Computed values

## Al7N2P5 (R3m), on the lattice of Ga7N2P5
HSE06 results
calculated E_g^dir: 1.059 eV

## Al2GaInP4 (Amm2), +1% biaxial strain parallel to (001), zero out-of-plane strain
r2SCAN results
calculated E_g^dir: 1.703 eV

## SnAl2Se (I-42d)
GW (G0W0@HSE06) results
calculated E_g^dir: 1.918 eV

## TlRb2NaF6 (R-3), ε_biax = -2.25% in the (0001) plane
LDA results
calculated E_g^dir: 3.658 eV

## Al4P2AsSb (R3m), pressure: 8 GPa
r2SCAN+D3(BJ) results
remark: doubtful: the gap is so narrow that the bands may be crossed or inverted
calculated E_g^dir: 1.246 eV

## Hg2Mg2SSe3 (P3m1)
HSE06 results
calculated E_g^dir: 1.027 eV

## CdP2 (I4_122)
HSE06 results
calculated E_g^dir: 2.188 eV
measured: CdP2 (P43212): band gap = 2.02 eV (single crystal, 293 K)

## ZnBeS2 (P-4m2)
GW (G0W0@PBE) results
calculated E_g^dir: 4.412 eV